Q: What does PET-OMAD-S+D3(BJ) (machine-learned potential) give for BaMgPH in P63mc (-2% biaxial strain in the (0001) plane)?
A: The cell volume per atom is 21.0 Å³ per atom.

Task: estimate the DFT-PBEsol result for NiZn3 in I4/mmm.
Answer: cell volume per atom 12.4 Å³ per atom

Task: estimate the DFT-r2SCAN result for Ga$_2$AlPAs$_2$ in I$\bar{4}$m2.
Answer: lattice parameter along the a axis 3.960 angstrom, c-axis length 16.78 angstrom, ρ 4.383 g/cm3, average nearest-neighbor distance ⟨d$_{NN}$⟩ 2.414 angstrom, distance from aluminum to the closest atom in its first coordination shell 2.441 angstrom and maximum first-shell Al–neighbour separation r$_{max}$ 2.441 angstrom

Q: What does DFT-HSE06 give for Ta2O5 in Pmmn (-1% biaxial strain in the (001) plane)?
A: The computed lowest direct bandgap is 4.645 eV.
In experiments on unstrained Ta2O5 (Amm2), the band gap is 4.0 eV (powder, diffuse reflectance).

Task: estimate the MEAM (force field) result for Ag in Fm-3m (+1% uniaxial strain along [110]).
Answer: cell volume per atom 16.9 Å³ per atom
Experimentally, unstrained Ag (Fm-3m) has a volume of 16.87 Å³/atom (diffraction).

Task: estimate the DFT-r2SCAN result for ordered In$_{0.25}$Ga$_{0.75}$N in P$\bar{4}$3m.
Answer: cell volume per atom 12.4 Å³ per atom

Q: What does PET-OMAD-S (machine-learned potential) give for CuCdAlS$_3$ in Cm (remark: without LO-TO splitting)?
A: The highest phonon wavenumber at q = 0 (without LO–TO splitting) is 457 cm⁻¹.

Task: estimate the TM result for MgGa$_2$Te$_4$ in R$\bar{3}$m (remark: doubtful: it includes the strain energy of another functional's geometry).
Answer: enthalpy of formation -0.44 eV per atom

Task: estimate the MACE-MPA-0 (machine-learned potential) result for LiYSTe in P3m1.
Answer: elastic constant C$_{44}$ 10.86 GPa, Voigt-Reuss-Hill Poisson ratio ν$_{VRH}$ 0.296, polycrystalline longitudinal elastic wave velocity v$_l$ 3.936 km s⁻¹, polycrystalline transverse sound velocity 2.120 km s⁻¹ and θ$_D$^el 233.8 K

Task: estimate the PET-MAD-S 1.6 (machine-learned potential) result for ordered Cd$_{0.8}$Hg$_{0.2}$S$_{0.2}$Se$_{0.8}$ in R3m (-0.8% equibiaxial strain in (0001)).
Answer: energy relative to the unstrained structure 0.895 meV/atom and avg. in-plane stress (+ = tension) -0.628 GPa

Task: estimate the PET-OMat-S (machine-learned potential) result for Ca$_2$RhAuN in P4/mmm.
Answer: enthalpy of formation -0.77 eV per atom

Task: estimate the DFT-PBEsol result for wakefieldite (yttrium orthovanadate) (shear strain of +4.5% between the [001] and [100] directions).
Answer: computed E$_{gap}$ 2.91 eV
When unstrained YVO4 (I41/amd) is measured, the band gap is 3.8 eV.

Q: What does PET-OMat-S (machine-learned potential) give for HgSnAs$_2$ in I$\bar{4}$2d?
A: The cell volume per atom is 29.9 Å³ per atom.

Q: What does DFT-r2SCAN give for Ba$_5$Bi$_2$OSe in P4/mmm?
A: The m$_e$* is 0.25 m₀.

Task: estimate the SG4 result for ordered Rb$_{0.5}$Na$_{0.5}$MgBi in P4mm.
Answer: lowest Γ-point phonon frequency excluding acoustic modes (imaginary reported as negative) 50.36 cm⁻¹

Task: estimate the DFT-HSE06 result for Rb$_2$CuF$_5$ in P4/mmm (remark: not the ground state).
Answer: cell volume per atom 19.0 Å³ per atom

Task: estimate the optB88-vdW result for TaNb$_3$PN$_3$ in Cm.
Answer: near-Fermi-level density of states (DOS, window half-width ≈ 0.4 eV) 0.139 states/eV per atom

Task: estimate the r2SCAN+D3(BJ) result for HRhTe$_2$ in Pmn2$_1$.
Answer: cell volume per atom 22.0 Å³ per atom

Q: What does DFT (LDA) give for IrRh in P$\bar{6}$m2?
A: The near-Fermi-level density of states (DOS, window half-width ≈ 0.2 eV) is 1.342 states/eV per atom and the ⟨v$_F$⟩ is 4.476 10⁵ m/s.

Task: estimate the DFT-PBEsol result for AgZn$_2$AlS$_4$ in I$\bar{4}$2m.
Answer: hole conductivity effective mass (directional harmonic mean) 0.532 m₀, G$_{VRH}$ 28.06 GPa, Young's modulus (Voigt–Reuss–Hill average) 75.08 GPa, elastic constant C$_{11}$ 100.5 GPa, elastic constant C$_{12}$ 65.21 GPa and elastic constant C$_{13}$ 66.00 GPa

Task: estimate the DFT-HSE06 result for ordered GaP$_{0.25}$As$_{0.5}$Sb$_{0.25}$ in I$\bar{4}$ (-3% axial strain along [110] at fixed cross-section).
Answer: computed lowest direct bandgap 1.117 eV, energy relative to the unstrained structure 9.640 meV/atom and tension-positive uniaxial stress -4.470 GPa

Q: What does HLE17 give for ZnInAlTe4 in I-4?
A: The m$_e$* is 0.20 m₀.

Q: What does PET-OMAD-S (machine-learned potential) give for TaTi2N3 in P31m?
A: The lowest Γ-point phonon frequency excluding acoustic modes (imaginary reported as negative) is 74.71 cm⁻¹.

Q: What does r2SCAN+D3(BJ)-ATM give for sodium digermanate (Na$_2$Ge$_2$O$_5$) in C2/m?
A: The m$_e$* is 0.35 m₀.

Task: estimate the DFT (LDA) result for ordered AlAs$_{0.5}$Sb$_{0.5}$ in R3m.
Answer: computed lowest direct bandgap 0.466 eV

Q: What does vdW-DF2 give for ordered Al$_{0.5}$In$_{0.5}$GaS$_2$Se in P1 (remark: doubtful: the gap is so narrow that the bands may be inverted)?
A: The hole conductivity effective mass (directional harmonic mean) is 1.107 m₀.

Q: What does WC give for V$_2$Co$_3$Ni in Cmmm (at p = 5 GPa)?
A: The computed E$_{gap}$ is 0.00 eV.

Q: What does CAM-B3LYP give for ScLuTe$_3$ in Cmc2$_1$?
A: The computed lowest direct bandgap is 3.797 eV.

Task: estimate the PET-OMAD-S (machine-learned potential) result for ordered Al$_2$CS$_{0.5}$Se$_{0.5}$ in I$\bar{4}$.
Answer: enthalpy of formation -0.49 eV per atom

Q: What does DFT-PBEsol give for ordered In$_{0.875}$Al$_{0.125}$Sb in F$\bar{4}$3m?
A: The cell volume per atom is 33.9 Å³ per atom.

Task: estimate the DFT-r2SCAN result for Sn3Si5GeC3 in Cm (+3% biaxial strain in the (001) plane).
Answer: lattice parameter along the a axis 6.620 angstrom, unit-cell edge length b 11.47 angstrom, c-axis length 6.459 angstrom, ρ 4.362 g/cm3, average nearest-neighbor distance ⟨d$_{NN}$⟩ 2.128 angstrom and distance from carbon to the closest atom in its first coordination shell 1.897 angstrom

Q: What does PET-OMAD-S (machine-learned potential) give for CaMg$_3$Te$_4$ in Pm$\bar{3}$m?
A: The polycrystalline transverse sound velocity is 2.475 km s⁻¹ and the θ$_D$^el is 271.2 K.